Computed values

SnGeO₄ (space group Pmmm) by HSE06@PBE → computed energy band gap 2.50 eV
Ta₃Ga₂ (space group P4/mbm), (100)-oriented surface, 10.3 Å slab by DFT-PBE (remark: doubtful: it includes the strain energy of another functional's geometry) → E_surf 2.60 J m-2
Mn₃AlC (space group Pm-3m) by DFT-r2SCAN → maximum local spin moment 3.253 Bohr magnetons [lab value: ordered moment 1.25 μB (perovskite type, for Mn)]
SnSi3C4 (space group P-43m), Ga substituting for Sn, 1 in 4 by DFT-PBEsol → energy of substitution -0.13 eV
ZrTiC2 (space group P4/mmm), (110) surface, 9.1 Å film by DFT-PBE → E_vac − EF 3.98 eV
Sc₅AlN₆ (space group P31m), (10-10)-oriented surface, 5.4 Å slab by DFT-HSE06 → computed minimum direct energy gap 1.782 eV
Ga₂NP (space group Pmn2₁), (100)-oriented surface, 3.5 Å slab by DFT-PBEsol → ⟨dNN⟩ 1.946 Å, slab thickness d between the centres of the outermost atoms 2.721 Å, shortest interatomic distance 1.834 Å
GaAs, (110)-oriented surface, 8.2 Å slab by DFT-r2SCAN → electron affinity (EA) 3.88 eV [lab value: electron affinity 4.07 eV (single crystal, (110) face, photoelectric threshold minus gap)]
Mo by DFT-r2SCAN → lattice constant a 3.153 Å, density 10.16 g/cm3, ⟨dNN⟩ 2.731 Å, shortest interatomic distance 2.731 Å [lab value: a = 3.15 Å, density 10.2 g/cm³ (bcc, 298 K)]
GaP, Pb replacing Ga (Pb_Ga), on 1 of 16 sublattice sites by DFT-PBE → lattice constant a 5.559 Å, mean dopant-site bond length (CN = 4) 2.683 Å, relative change in volume per atom 2.970 %
In₆Se₅S (space group Cm), nanosheet, 1 ML by PBE+D3(BJ) → computed energy band gap 1.67 eV
HfTi2N3 (space group P2/m), neutral Ti vacancy (site 1 of 3), 24-atom cell by DFT-PBE → mean radial displacement of the defect's first coordination shell (positive outward) 0.107 Å, largest displacement magnitude among host-lattice atoms 0.131 Å
GeBi3SbTe7 (space group P3m1) by rVV10 → lattice constant a 4.438 Å, unit-cell parameter c 24.17 Å
InGa2Al2As5 (space group Cm), (010) surface, 6.2 Å film by DFT (LDA) → ionization energy 5.23 eV
lautite (CuAsS) (space group Pnma), (010)-oriented surface, 7.7 Å slab by DFT (LDA) (remark: doubtful: it includes the strain energy of another functional's geometry) → E_surf 0.66 J m-2
MgPb (space group Pmma), (100)-oriented surface, 8.0 Å slab by SevenNet-0 (machine-learned potential) → E_surf 0.30 J m-2
LaPd₂Ge₂ (space group I4/mmm), neutral O in an interstitial position (Oᵢ), 25-atom supercell, elemental reference states by DFT (LDA) (remark: doubtful: it includes the strain energy of another functional's geometry) → E_f -2.84 eV
MnTiO₃-I, Sb replacing Ti (Sb_Ti), on 1 of 8 sublattice sites by DFT-PBE → computed maximum bandgap in the neighbourhood of the Fermi energy 0.454 eV, computed E_gap (HOMO-LUMO) 0.192 eV
TiTaN2 (space group P-3m1), (10-10) surface, 12.7 Å film by DFT-PBE → E_surf 1.87 J m-2
CoGe₂ (space group P-3m1), (10-10)-oriented surface, 7.9 Å slab by DFT-PBE → ⟨dNN⟩ 2.318 Å, slab thickness d between the centres of the outermost atoms 6.592 Å, shortest interatomic distance 2.266 Å
MgHg₄Te₅ (space group I-4m2) by DFT-PBEsol → computed energy band gap 0.00 eV
4H-SnS2 (space group P63mc) by DFT-PBE (remark: doubtful: it includes the strain energy of another functional's geometry) → ΔEf -0.38 eV/atom [lab value: SnS2 (berndtite, P-3m1): formation enthalpy -36.7 kcal/mol]
Al7Ga (space group Fm-3m) by rVV10 → DOS near EF (about ±0.4 eV) 0.391 states/eV per atom
LiAu₃ (space group Pm-3m) by DFT-PBEsol → volume per atom 15.8 Å^3/atom [lab value: volume 15.68 Å³/atom (diffraction)]